First-principles data

crystal  space group  system  method  remark  result  experimental value
InCuTb  P-62m  (0001)-plane biaxial strain: -1.5%  PBEsol  doubtful  energy relative to the unstrained structure 2.885 meV per atom  -
ordered Hf0.5Zr0.5O2  P-4m2  -  PBEsol  -  electron effective mass m* 0.80 mₑ  -
Sn2Pb3S2Se3  R-3m  (10-10)-plane biaxial strain: +1%  PBE  -  lattice parameter a 4.275 Å; c lattice constant 53.13 Å; ρ_calc 6.811 g/cm3; nearest-neighbor distance averaged over all atoms 3.016 Å; minimum first-shell distance around Sn 2.942 Å; longest Sn bond length in the first coordination shell 3.042 Å  -
AlCu7Ag8  P3m1  -  EAM (force field)  -  second-order elastic constant C44 28.01 GPa; Poisson's ratio (Voigt–Reuss–Hill average) 0.368; isotropic aggregate VP 4.096 km s⁻¹; polycrystalline shear wave velocity 1.874 km s⁻¹; Debye temperature (elastic) 254.2 K  -
titanium orthosilicate  P2  +4.5% [100]/[001] shear strain  B3LYP  -  computed minimum direct energy gap 6.047 eV  -
ordered TiGa0.5Al0.5  Cmmm  under uniaxial strain of +1.5% in the [010] direction, other dimensions fixed  PET-OMat-S (machine-learned potential)  without LO-TO splitting  maximum zone-center phonon frequency (no LO-TO splitting) 309 1/cm  -
Ta6CN2  C2/m  (001)-plane biaxial strain: -1.2%  PBEsol  -  D(E) averaged from about 0.2 eV below to about 0.2 eV above EF 0.375 states/eV per atom; energy relative to the unstrained structure 5.134 meV per atom; ⟨σ∥⟩ (tension positive) -5.059 GPa  -
Mg2TaSb3O12  Cmm2  -  MACE-MPA-0 (machine-learned potential)  -  minimum optical phonon frequency ω_min at the Γ point (imaginary modes negative) 87.17 1/cm  -
TaAsCl  R3m  -  PBE+D3(BJ)  -  lattice parameter a 3.080 Å; c lattice constant 42.23 Å; ρ_calc 8.365 g/cm3; nearest-neighbor distance averaged over all atoms 2.617 Å; minimum first-shell distance around Cl 2.529 Å; longest Cl bond length in the first coordination shell 2.530 Å  -
tetragonal barium titanate  -  (001)-plane biaxial strain: +1.5%  rigid-ion Morse (force field)  doubtful  energy relative to the unstrained structure 3.516 meV per atom; ⟨σ∥⟩ (tension positive) 2.917 GPa  -
ScCu2InO4  P-3m1  -  GW (G0W0@PBE)  -  computed minimum direct energy gap 2.457 eV  -
rhombohedral cesium germanium chloride  R3m  +0.75% [1-100] uniaxial strain  SevenNet-l3i5 (machine-learned potential)  -  energy relative to the unstrained structure 0.083 meV per atom; uniaxial tensile stress (negative in compression) 0.104 GPa  -
cubic double perovskite strontium chromium rhenium oxide  -  (001)-plane biaxial strain: +0.5%  MACE-MPA-0 (machine-learned potential)  -  energy relative to the unstrained structure 0.498 meV per atom; ⟨σ∥⟩ (tension positive) 1.263 GPa  -
La3FeAl2O9  P4/mmm  -  PBE  doubtful: the k-mesh, or the interpolation on it, may be too coarse  net magnetic moment μ 0.16 μ_B/atom  -
Sn8AgAu  C222  (001)-plane biaxial strain: +1.5%  PBEsol  -  computed band gap Eg 0.00 eV  -
Mo2NaO4  I41/amd  -  WC  doubtful: the average over energy may be far from the value at the Fermi level itself, and can even change the other way  D(E) averaged from about 0.4 eV below to about 0.4 eV above EF 0.497 states/eV per atom  -
ordered MgSe0.4Te0.6  C2/m  +3.38% [100]/[010] shear strain  PBEsol+D3(BJ)  -  computed minimum direct energy gap 0.888 eV  -
beta-Si3N4  P63/m  +1.5% biaxial strain in the (0001) plane, other dimensions held  PET-MAD-S 1.6 (machine-learned potential)  -  energy relative to the unstrained structure 8.299 meV per atom; ⟨σ∥⟩ (tension positive) 8.324 GPa  -
Sn4InCuAu2  P2/m  +2.25% [100] uniaxial strain  r2SCAN  -  computed band gap Eg 0.00 eV  -
Sr2SiCO6  R32  -  SevenNet-l3i5+D3(BJ) (machine-learned potential)  -  minimum optical phonon frequency ω_min at the Γ point (imaginary modes negative) 58.26 1/cm  -
ordered CdSe0.5Te0.5  R3m  (0001)-plane biaxial strain: +3%  r2SCAN+D4  -  energy relative to the unstrained structure 13.26 meV per atom; ⟨σ∥⟩ (tension positive) 2.215 GPa  -
Sn2Pd3Ag3  Pm  -  LDA  -  formation energy from the elements -0.29 eV atom⁻¹  -
Ti4V4CN7  Amm2  -  BLYP  doubtful  largest on-site spin moment 0.763 Bohr magnetons  -
CdSnTe2  R-3m  -  PBE  -  formation energy from the elements -0.35 eV atom⁻¹  -
NaLiClBr  R3m  ε_biax = +3% in the (0001) plane, all other strains zero  PBE  -  minimum optical phonon frequency ω_min at the Γ point (imaginary modes negative) 48.72 1/cm; average ε∞ 2.827  -
Sr2NaO6I  Fm-3m  -  SCAN  doubtful  hole effective mass (harmonic mean over directions) 1.458 mₑ  -
Sb2B3N5  R3m  pressure: 5 GPa  PBEsol  -  D(E) averaged from about 0.2 eV below to about 0.2 eV above EF 0.255 states/eV per atom  -
zinc-blende cadmium selenide  F-43m  -  PBE0  -  computed band gap Eg 1.91 eV  band gap = 1.7 eV (sphalerite, 300 K, direct)
GaAlN2  P3m1  +3% biaxial strain in the (0001) plane  GLLB-SC  -  electron effective mass m* 0.25 mₑ  -
clausthalite (lead selenide)  -  (001)-plane biaxial strain: -1%  PBE+rVV10L  without LO-TO splitting  maximum zone-center phonon frequency (no LO-TO splitting) 61 1/cm  unstrained PbSe (Fm-3m): zone-centre TO phonon = 44 cm⁻¹ (300 K)
SbBiSe2Te  R3m  -  PBE+D3(BJ)  without LO-TO splitting  maximum zone-center phonon frequency (no LO-TO splitting) 177 1/cm  highest zone-centre phonon = 186.6 cm⁻¹ (5 K, polarised Raman scattering)
HgZnSeTe  Pmm2  -  Stillinger-Weber (force field)  -  minimum optical phonon frequency ω_min at the Γ point (imaginary modes negative) 79.29 1/cm  -